Simulation summary

With HSE06@PBE, we obtain for CSi (F4̄3m, #216) (on the lattice of GeC) a calculated smallest direct gap of 5.448 eV. Measurements on unstrained CSi (3C, F-43m) find a smallest direct gap of 6.0 eV (298 K).
Calculations on CdTiO3 (R3c) with B3LYP yield a calculated smallest direct gap of 4.506 eV. Experimentally, CdTiO3 (Pnma) has a band gap of 2.8 eV (powder, diffuse reflectance).
Calculations on O₄SiSn (C222₁, #20) (+0.8% uniaxial strain along [100]) with HSE06@PBE yield a calculated smallest direct gap of 4.726 eV.
With GLLB-SC, we obtain for Cd₂S₃SeZn₂ (Pm, #6) a calculated smallest direct gap of 1.906 eV.
Calculations on AlGa₂O₆Sc (Cm, #8) with HSE yield a calculated smallest direct gap of 5.151 eV.
With HSE06+SOC, we obtain for AsCa₂H (P4/mmm, #123) (remark: doubtful: the step to a band edge, which was taken from another method's bands, may not hold here) a calculated smallest direct gap of 1.041 eV.
Calculations on K₄P₂Zn (R3̄m, #166) (+3% shear strain between [0001] and [1-100]) with GGA-PBE yield a calculated smallest direct gap of 1.016 eV.
With HSE06@PBE, we obtain for alpha-quartz O₂Si a calculated smallest direct gap of 7.834 eV. As measured, O2Si (P42/mnm) has an optical gap of 8.75 eV (single crystal, 290 K, optical absorption threshold).
With GGA-PBE, we obtain for Ge₅HfN₈ (Pm, #6) a calculated smallest direct gap of 1.460 eV.
Calculations on HfO₈Si₃ (P2/m, #10) with GW (G0W0@PBE) yield a calculated smallest direct gap of 3.929 eV.
Calculations on a freestanding sheet of S₂Si (on the lattice of GeS2) with GGA-PBEsol yield a calculated smallest direct gap of 2.044 eV.
With AM05, we obtain for Al₂AsSb (R3m, #160) a calculated smallest direct gap of 0.398 eV.
With HSE06@PBE, we obtain for NaCl-type CaTe (+1% uniaxial strain along [001]) a calculated smallest direct gap of 3.558 eV.
With HSE06@PBE, we obtain for cubic AgCl₆Cs₂Sb (+1% biaxial strain in the (110) plane) a calculated smallest direct gap of 3.275 eV.
With HSE, we obtain for InPb2NbO6 (P4/mmm) a calculated smallest direct gap of 2.750 eV.
With PBE0@PBE, we obtain for CdO₂Pb (P4mm, #99) a calculated smallest direct gap of 2.323 eV.
With PBE0@PBE, we obtain for N₄PbSi₂ (Pm, #6) a calculated smallest direct gap of 2.643 eV.
Calculations on PbFCl-type OSZr (+1% uniaxial strain along [110]) with GGA-PBEsol yield a calculated smallest direct gap of 0.626 eV.
Calculations on delafossite CuAlO2 (R-3m) with optB88-vdW yield a calculated smallest direct gap of 2.557 eV.
Calculations on tetragonal STl (I4/mcm, #140) with mBJ yield a calculated smallest direct gap of 1.747 eV. In the lab, STl (STl II, α-NaFeO2 type, R-3m) shows an optical gap of 1.0 eV (298 K, high-pressure phase retained at ambient pressure, uncertainty 0.1 eV, optical absorption).
With rev-vdW-DF2, we obtain for GeO₈Si₃ (C2, #5) (+2% biaxial strain in the (001) plane) a calculated smallest direct gap of 4.674 eV.
Calculations on Al₆As₅P (Pm, #6) (-4.5% biaxial strain in the (001) plane, other dimensions held) with HSE06@PBE yield a calculated smallest direct gap of 1.684 eV.
Calculations on Ge₂SnTe₃ (Cm, #8) (-3% biaxial strain in the (100) plane, other dimensions held) with GGA-PBE yield a calculated smallest direct gap of 0.169 eV.
With DFT-LDA, we obtain for InN₂Sc (P3m1, #156) a calculated smallest direct gap of 1.597 eV.
With HSE, we obtain for GeSi2 (C2/m) (-1.5% biaxial strain in the (001) plane) a calculated smallest direct gap of 1.752 eV.
With HSE06@PBE, we obtain for BaClNSr (R3m, #160) (on the lattice of BaSrNBr) a calculated smallest direct gap of 2.766 eV.
With HSE06@PBE, we obtain for defect chalcopyrite Ga₂HgS₄ (+1.5% biaxial strain in the (001) plane) a calculated smallest direct gap of 2.637 eV. Experiment gives unstrained Ga2HgS4 (I-4) a smallest direct gap of 2.84 eV.
Calculations on Br₂NbSe₂ (C2/m, #12) (+1.2% biaxial strain in the (001) plane) with HSE06@PBE yield a calculated smallest direct gap of 1.262 eV.
With GGA-PBE, we obtain for a freestanding sheet of In₂S₃Sb₂SeTe₂ a calculated smallest direct gap of 1.313 eV.
With GW (G0W0@LDA), we obtain for rock-salt ClRb (Fm3̄m, #225) (at 6 GPa) a calculated smallest direct gap of 8.315 eV. Experimentally, ClRb (NaCl structure, Fm-3m) at ambient pressure has a band gap of 8.5 eV.
With SCAN, we obtain for BiIn₂LaO₆ (P3̄m1, #164) a calculated smallest direct gap of 2.751 eV.
Calculations on BC2N (P2221) with GGA-PBE yield a calculated smallest direct gap of 2.112 eV.